Calculated properties

According to HSE06 hybrid DFT, LiSi2P3 [Imm2] (+1.5% shear strain between [001] and [100]) (remark: without LO-TO splitting) has a maximum zone-center phonon frequency (no LO-TO splitting) of 536 cm-1.
At the HSE06+D3(BJ) level, VWS3Se [P3m1] shows an E_form of -1.0 eV atom⁻¹.
According to LAK, BaIrPdO6 [P312] (-2.4% biaxial strain in the (0001) plane, other dimensions held) has a net spin moment of 0.3 μB/atom.
According to HSE06 hybrid DFT, Cd2HgSSe2 [P3m1] has a m_e* of 0.08 m_e.
According to HISS, HfTiSi [P4/nmm] (+0.8% uniaxial strain along [110]) has a theoretical bandgap of 0.0 eV.
At the GGA-PBEsol level, Cu3Au-type PdCu3 shows a lowest optical phonon frequency at Γ (imaginary shown as negative) of 154.1 cm-1.
At the optB88-vdW level, AlAsSnSe [P3m1] shows an E_form of -0.4 eV atom⁻¹.
According to r2SCAN meta-GGA, CrTe2 [Pa-3] has a ρ_calc of 6.721 g/cm³, an average nearest-neighbor distance of 2.776 Å, a cell parameter a of 6.721 Å and an average distance from the Te site to its 4 nearest neighbors of 2.841 Å.
According to WC, ScTiSnN [P63mc] (remark: doubtful: it includes the strain energy of another functional's geometry) has an E_form of -1.3 eV atom⁻¹.
At the GGA-PBEsol level, In2Ga3P4Sb [R3m] (+1.6% biaxial strain in the (0001) plane, other dimensions held) shows a strain-induced change in total energy of 6.006 meV/atom and an average in-plane normal stress (+ tensile, − compressive) of 2.432 GPa.
At the optPBE-vdW level, CaPt2SiGe [I4mm] shows a density of electronic states g(E) within roughly 0.2 eV on either side of the Fermi level of 0.505 states/eV per atom.
According to DFT-LDA, Sn3S2Se4 [P-3m1] (on the lattice of Zr3S2Se4) has a theoretical direct gap E_g,dir of 0.794 eV.
At the RS-DDH level, CsZn2BO3Cl2 [R32] shows a theoretical bandgap of 7.7 eV.
According to GGA-PBEsol, SrYAl4 [F-43m] has a volume per atom of 21 A^3/atom.
According to GGA-PBEsol, Ti2Ru [I4/mmm] (remark: doubtful) has a direction-averaged Drude plasma frequency of 4.650 eV.
At the PET-OMat-S+D3(BJ) (machine-learned potential) level, InGa4PAs4 [R3m] (at 1 GPa) shows a lowest optical phonon frequency at Γ (imaginary shown as negative) of 31.21 cm-1.
According to v2-sregTM, Zr2Co [I4/mcm] has a density of electronic states g(E) within roughly 0.2 eV on either side of the Fermi level of 1.118 states/eV per atom.
At the r2SCAN meta-GGA level, Mg2GaSi [Amm2] shows an intrinsic resistivity at 300 K of 9 uOhm cm.
According to HSE06 hybrid DFT, Cu3Y2AlO6 [C2/m] has an average nearest-neighbor distance around Al (CN = 6) of 1.953 Å and an average nearest-neighbor distance around Y (CN = 6) of 2.266 Å.
At the HSE06 hybrid DFT level, Ta2Au3 [P4/nmm] shows a theoretical bandgap of 0.0 eV.
At the GGA-PBEsol level, Ba2LaBiO6 [C2/m] (-3% uniaxial strain along [010]) shows a strain-induced change in total energy of 6.238 meV/atom and a uniaxial normal stress (compression negative) of -3.994 GPa.
Measurements on K2WO4 (monoclinic, C2/m) find a formation enthalpy of -1580 kJ/mol. At the HSE06 hybrid DFT level, K2WO4 [I-42m] shows an E_form of -2.2 eV atom⁻¹.
According to GGA-PBEsol, MgTiO3 [C2/m] (remark: doubtful) has a m_e* of 1.56 m_e.
According to PET-MAD-S 1.6 (machine-learned potential), Pd7Au [Fm-3m] has a volume per atom of 15 A^3/atom.
According to GGA-PBEsol, Li5NBr2 [Immm] has a lowest optical phonon frequency at Γ (imaginary shown as negative) of 80.56 cm-1.
At the DSH level, gittinsite (CaZrSi2O7) shows a theoretical bandgap of 8.6 eV.
According to GGA-PBEsol, Sr2CaBN3 [P4/mmm] has a volume per atom of 16 A^3/atom.
According to HSE06 hybrid DFT, CsKPbF6 [P3m1] (-3% biaxial strain in the (0001) plane, other dimensions held) has a theoretical direct gap E_g,dir of 5.651 eV.
At the PBEsol+SOC level, Mg2MnHgTe4 [P3m1] (remark: not the ground state; doubtful: the gap is so narrow that the bands may be crossed or inverted) shows a theoretical bandgap of 0.0 eV.
At the HSE12s level, VPt [P4/mmm] (+3% biaxial strain in the (100) plane) shows a lowest optical phonon frequency at Γ (imaginary shown as negative) of 148.6 cm-1.
When unstrained BaZrO3 (Pm-3m) is measured, the volume is 14.73 Å³/atom (diffraction). At the rigid-ion Morse (force field) level, cubic BaZrO3 [Pm-3m] (+2% uniaxial strain along [001]) shows a volume per atom of 15 A^3/atom.
According to HSE06 hybrid DFT, TiWC2 [R3m] (remark: without LO-TO splitting) has a maximum zone-center phonon frequency (no LO-TO splitting) of 779 cm-1.